Calculated properties

r2SCAN meta-GGA gives cubic Co4Mn3ScSb4 [P-43m] a volume of 17.5 A^3/atom. r2SCAN meta-GGA gives rhombohedral Th3CaC6 [R3c] a volume of 16.0 A^3/atom. r2SCAN meta-GGA gives orthorhombic Sn4ZnPr2 [Pnma] a volume of 26.6 A^3/atom. optB86b-vdW predicts that CdRe2O8 [P-3m1] has a volume of 15.8 A^3/atom. HSE06+D3 predicts that hexagonal ZnNO2F3 [P63/m] has a volume of 13.1 A^3/atom. r2SCAN meta-GGA gives orthorhombic AlCaSr2O4F [Fmmm] a volume of 13.4 A^3/atom. r2SCAN+rVV10 gives triclinic N2H8K10LiZn6RhF28 [P1] a volume of 12.3 A^3/atom. r2SCAN meta-GGA predicts that GeSiO4 [I-4] has a volume of 15.2 A^3/atom. r2SCAN+rVV10 predicts that orthorhombic Ce2Rb2S5 [Cmce] has a volume of 26.3 A^3/atom. r2SCAN+rVV10 predicts that orthorhombic Ti2PtBa6O11 [Immm] has a volume of 15.8 A^3/atom. DFT (PBEsol) gives orthorhombic Ga10MgLiO16 [C2221] a volume of 10.2 A^3/atom. r2SCAN+rVV10 predicts that ullmannite-type IrBiS has a volume of 19.5 A^3/atom. r2SCAN meta-GGA predicts that orthorhombic zinc silicate (Zn2SiO4) [Pnma] has a volume of 10.5 A^3/atom. Measurements on Zn2SiO4 (R-3) find a volume of 12.42 Å³/atom (diffraction). r2SCAN+rVV10 predicts that Sr(NH3)2Te [C2/c] has a volume of 13.5 A^3/atom. r2SCAN+rVV10 gives cubic WAlSr2O6 [Fm-3m] a volume of 11.5 A^3/atom. r2SCAN+rVV10 predicts that PtAuTe4 [P-3m1] (no spin) has a volume of 25.4 A^3/atom. r2SCAN+rVV10 gives tetragonal ordered Cs2Cd0.5Zn0.5Sn [P42/m] a volume of 45.0 A^3/atom. r2SCAN+rVV10 predicts that tetragonal ordered Hf0.5Zr0.5O2 [P-4m2] has a volume of 11.1 A^3/atom. DFT (PBEsol) predicts that tetragonal Sc2BiGeO2 [P4/nmm] has a volume of 17.6 A^3/atom. r2SCAN meta-GGA gives hexagonal AlBiTeO6 [P-6c2] a volume of 12.5 A^3/atom. r2SCAN meta-GGA gives cubic SnBa2SbO6 [Fm-3m] a volume of 14.7 A^3/atom. r2SCAN meta-GGA predicts that orthorhombic In2Ca5P6 [Pbam] has a volume of 23.4 A^3/atom. r2SCAN+rVV10 predicts that monoclinic BiNaSe2 [C2/c] has a volume of 26.4 A^3/atom. r2SCAN+rVV10 gives rock-salt PbSe [Fm-3m] a volume of 28.9 A^3/atom. Experimentally, it has a volume of 28.71 Å³/atom (diffraction).